First-principles data

Crystal; Space group; Case; Method; Remark; Enthalpy of formation [eV/atom]; experimental value
ScSnGeSbTe5; P3m1; -; rVV10; -; -0.44; -
HfNi3; P63/mmc, hexagonal; -; SevenNet-0 (machine-learned potential); -; -0.52; -
Cs6OBr4; R-3c, rhombohedral; -; PBE; doubtful: it includes the strain energy of another functional's geometry; -1.62; -
Pt3NiSi4; Pmc21, orthorhombic; -; r2SCAN; doubtful: it includes the strain energy of another functional's geometry; -0.63; -
NbS; P-6m2, hexagonal; -; PET-OMat-S (machine-learned potential); -; -0.89; -
TaSn2S5Se; Cm, monoclinic; -; PET-OMAD-S (machine-learned potential); doubtful: it includes the strain energy of another functional's geometry; -0.60; -
HfGe2; Cmcm, orthorhombic; -; PBEsol; -; -0.57; -
ordered W0.5Mo0.5S2; Cm, monoclinic; -; PET-OMAD-S (machine-learned potential); doubtful: it includes the strain energy of another functional's geometry; -0.94; -
ilmenite LiNbO3; -; -; PBEsol; -; -2.63; LiNbO3 (hexagonal, R3c): formation enthalpy = -1365.2 kJ/mol (298 K)
HfPt3S3Se5; Pm, monoclinic; nanosheet, thickness 1 layer; r2SCAN+D3(BJ); -; -0.66; -
InScO3; C2/m, monoclinic; -; PBEsol; -; -2.58; -
Nb2O5; Pbam, orthorhombic; -; revPBE; doubtful: it includes the strain energy of another functional's geometry; -2.56; Nb2O5 (phase not stated): formation enthalpy = -1905 kJ/mol (298 K)
In3Ga2AlP6; Pm, monoclinic; -; optB88-vdW; doubtful: it includes the strain energy of another functional's geometry; -0.35; -
cubic ZnIn2S4; Fd-3m; -; revPBE; -; -0.57; -
Al3PAsSb; Cm, monoclinic; -; PBEsol; -; -0.34; -
PtRuPd2Ni2Si3; Amm2; -; r2SCAN; doubtful: it includes the strain energy of another functional's geometry; -0.57; -
D022 VAl3; -; -; PBEsol; doubtful: it includes the strain energy of another functional's geometry; -0.28; formation enthalpy = -111 kJ/mol (at 298 K, by calorimetry)
A15 V3Ga; -; -; PBE; -; -0.17; -
Li2TaNbO6; R3; -; PBEsol; -; -2.79; -
Be2AlNi3; P-3m1, trigonal; -; SevenNet-0 (machine-learned potential); -; -0.53; -
AuPdSn2; P-3m1, trigonal; -; r2SCAN+SOC; doubtful: it includes the strain energy of another functional's geometry; -0.32; -
IrSi; P213; -; LDA; doubtful: it includes the strain energy of another functional's geometry; -0.65; IrSi (Pnma): formation enthalpy = -128 kJ/mol (298 K)
CaH4CdO4; P2/m, monoclinic; -; SevenNet-0+D3(BJ) (machine-learned potential); -; -1.56; -
ScAlN2; P4/mmm; -; PBE; -; -1.37; -